Calculated properties

At the HSE06 hybrid DFT level, cubic Hg3MgS4 [P-43m] shows a theoretical band gap of 1.3 eV.
According to HSE06 hybrid DFT, triclinic Al16MgSr7Si16O64 [P1] has a theoretical band gap of 6.4 eV.
According to r2SCAN meta-GGA, PbLa2O2 [I4/mmm] has a theoretical band gap of 0.0 eV.
At the DD-r2SCANH with spin-orbit coupling level, CaIn2P2 [P63/mmc] shows a theoretical band gap of 1.3 eV.
At the r2SCAN meta-GGA level, tetragonal HgPm2Se [P4/mmm] (remark: 4f levels left out) shows a theoretical band gap of 0.0 eV.
According to HSE06 hybrid DFT, SrMg2O3 [Immm] has a theoretical band gap of 5.0 eV.
At the HSE06 hybrid DFT level, tetragonal BeTl2GeTe4 [I-42m] shows a theoretical band gap of 0.9 eV.
At the HSE06 hybrid DFT level, orthorhombic CrK2O3 [Cmc21] shows a theoretical band gap of 2.9 eV.
At the HSE06 hybrid DFT level, Ba3Si6O9N4 [P3] shows a theoretical band gap of 6.0 eV.
At the r2SCAN meta-GGA level, rhombohedral Fe3ReZr2 [R-3m] shows a theoretical band gap of 0.0 eV.
According to HSE06 hybrid DFT, triclinic MoBi14O24 [P1] has a theoretical band gap of 3.8 eV.
According to HSE06 hybrid DFT, orthorhombic Ta3LaSr2O11 [Immm] has a theoretical band gap of 4.6 eV.
At the G0W0 with spin-orbit coupling level, β-Sr2SiO4 [P21/c] shows a theoretical band gap of 7.6 eV.
According to HSE06 hybrid DFT, tetragonal copper(I) vanadate [I-42m] has a theoretical band gap of 1.8 eV. Measurements on it find an optical gap of 1.17 eV (roughly, at an unstated temperature, by diffuse reflectance, on a powder).
At the HSEsol level, triclinic In15BiTe8Se16 [P1] (no spin) shows a theoretical band gap of 2.0 eV.
At the r2SCAN+rVV10 level, trigonal Ta4Ba5O15 [P-3m1] shows a theoretical band gap of 3.6 eV. When it is measured, the optical gap is 3.97 eV (hexagonal layered perovskite, powder, 298 K, UV-vis diffuse reflectance).
According to DD-r2SCANH with spin-orbit coupling, orthorhombic tantalum(V) nitride has a theoretical band gap of 2.3 eV.
At the HSE06 hybrid DFT level, Bi3GaO6 [Cmc21] shows a theoretical band gap of 3.7 eV.
According to HSE06 hybrid DFT, triclinic Ru8RhSr7F48 [P1] has a theoretical band gap of 2.4 eV.
At the r2SCAN meta-GGA level, monoclinic SnIn2S4 [C2/m] shows a theoretical band gap of 0.5 eV.
According to G0W0 with spin-orbit coupling, chalcopyrite ZnSnAs2 [I-42d] has a theoretical band gap of 0.5 eV. When it is measured, the band gap is 0.7 eV.
According to HSE06 hybrid DFT, double perovskite WMgLaNaO6 [C2/m] has a theoretical band gap of 4.6 eV.
At the an optimally tuned hybrid with spin-orbit coupling level, tetragonal CdKAs [P4/nmm] shows a theoretical band gap of 0.8 eV.
At the r2SCAN meta-GGA level, tetragonal MoZr2N2 [P4/nmm] shows a theoretical band gap of 0.0 eV.